{"compound": "B2 CsCl", "experiment": "formation enthalpy -443.1 kJ/mol (298.15 K, evaluated thermochemical data)", "method": "SevenNet-0 (machine-learned potential)", "formation enthalpy [eV per atom]": -2.0}
{"compound": "ordered Bi2S1.5Te1.5", "space_group": "Cm", "method": "DFT-LDA", "electron effective mass [m0]": 0.31}
{"compound": "wurtzite Si0.5Ge0.5(10-10) surface", "system": "6.8 Å layer with hydrogen surface passivation", "experiment": "Si0.5Ge0.5 (alloy, amorphous): optical gap 1.45 eV (film, hydrogenated a-Si,Ge:H, about 50 at.% Ge, glow discharge, Tauc plot)", "method": "GGA-PBE", "theoretical bandgap energy [eV]": 1.1}
{"compound": "Sr2NiMoO6", "space_group": "I4/m", "system": "N substituting for O (4-fold site), 8.33% N", "method": "PBE0", "net magnetic moment of the simulation cell (spin only) [μ_B]": 3}
{"compound": "Ta2CN(11-20) surface", "space_group": "P3m1", "system": "4.8-Å-thick slab", "method": "GGA-PBEsol", "surface energy [J/m^2]": 1.7}
{"compound": "1T''-NbTe2(010) surface", "system": "7.3-Å-thick slab", "method": "r²SCAN", "work function [eV]": 5.0}
{"compound": "NbNi3", "space_group": "Pmmn", "method": "GGA-PBE", "mean density of states in a window of roughly ±0.4 eV centred on E_F [states/eV per atom]": 0.664}
{"compound": "V2CoNiGe2", "space_group": "P-4m2", "method": "BLYP", "magnetic moment per atom [Bohr magnetons per atom]": 0.2}
{"compound": "Ni3TeO6", "space_group": "R3", "system": "Al substituting for Ni (site 3 of 3), 1 in 12", "method": "GGA-PBEsol", "a-axis lattice constant [Å]": 5.073, "c lattice constant [Å]": 13.73, "avg. dopant–NN distance (6 neighbors) [Å]": 1.949, "atomic volume change ΔΩ/Ω_0 [%]": 0.091}
{"compound": "Ag4SeTe", "space_group": "Pc", "system": "(010) surface, 4.3 Å film", "method": "r²SCAN", "VBM depth below vacuum [eV]": 5.2}
{"compound": "LiMg6MnO8", "space_group": "P4/mmm", "method": "revPBE", "mean density of states in a window of roughly ±0.4 eV centred on E_F [states/eV per atom]": 0.042, "spin polarisation near the Fermi level [%]": 57.95, "highest spin moment of any atom [μ_B]": 3.656}
{"compound": "RhIr3O8", "space_group": "Cmmm", "system": "neutral iridium vacancy (VIr) (site 2 of 2), pure-element reservoirs, 24-atom supercell", "method": "RPBE", "remark": "doubtful: it includes the strain energy of another functional's geometry", "energy of formation [eV]": 2.6}
{"compound": "BaZrO3", "space_group": "I4/mcm", "system": "substitutional nitrogen impurity at the oxygen site (NO) (6-fold site), dopant: N, 8.33%", "experiment": "undoped BaZrO3 (perovskite, Pm-3m): band gap 5.0 eV (powder, optical spectroscopy)", "method": "TPSS", "theoretical largest energy gap near the Fermi level [eV]": 2.082, "theoretical energy of the lowest unoccupied state relative to the highest occupied state [eV]": 0.000}
{"compound": "TiSn2Se6", "space_group": "P-3m1", "system": "neutral antisite tin on the titanium sublattice (SnTi), pure-element reservoirs, 36-atom supercell", "method": "PET-MAD-S 1.6+D3(BJ) (machine-learned potential)", "energy of formation [eV]": 2.5}
{"compound": "Li2ZnGe", "space_group": "F-43m", "method": "GGA-PBE", "mean density of states in a window of roughly ±0.4 eV centred on E_F [states/eV per atom]": 0.064}
{"compound": "Bi3SbSe3Te3", "space_group": "Cm", "method": "PBE+D3(BJ)", "remark": "doubtful: the gap is so narrow that the bands may be inverted", "electron effective mass [m0]": 0.13}
{"compound": "BaSrHfTiO6", "space_group": "F-43m", "system": "substitutional yttrium impurity at the barium site (YBa), 1-in-4 replacement", "method": "r²SCAN", "theoretical largest energy gap near the Fermi level [eV]": 3.167, "theoretical energy of the lowest unoccupied state relative to the highest occupied state [eV]": 0.000}
{"compound": "NiWO4", "space_group": "P2/c", "system": "(001) surface, 9.8 Å film", "experiment": "NiWO4 (P2/c): optical gap 3.0 eV (from a Tauc plot that assumes an indirect gap, at room temperature, by optical absorption, on a platelet of compacted powder)", "method": "r²SCAN", "theoretical bandgap energy [eV]": 1.5}
{"compound": "AgFeAs", "space_group": "P4/nmm", "system": "(001) surface, 18.0 Å film", "method": "r²SCAN", "remark": "doubtful", "mean density of states in a window of roughly ±0.2 eV centred on E_F [states/eV per atom]": 0.427}
{"compound": "FeNiSi2(001) surface", "space_group": "P21", "system": "8.9-Å-thick slab", "method": "GGA-PBE", "remark": "doubtful", "work function [eV]": 4.6}
{"compound": "Cd2SSe", "space_group": "P3m1", "system": "neutral S-on-Se antisite, 36-atom cell, from the pure elements", "method": "GGA-PBEsol", "energy of formation [eV]": -0.1}
{"compound": "ordered Sc0.5Ga0.5N", "space_group": "P4/mmm", "method": "MACE-MPA-0 (machine-learned potential)", "C44 [GPa]": 120.2}
{"compound": "ZnSiO3", "space_group": "C2/m", "method": "DFT-LDA", "electron effective mass [m0]": 0.34}
{"compound": "TaNbB2", "space_group": "Amm2", "system": "(010) surface, 9.8 Å film", "method": "DFT-LDA", "work function [eV]": 4.3}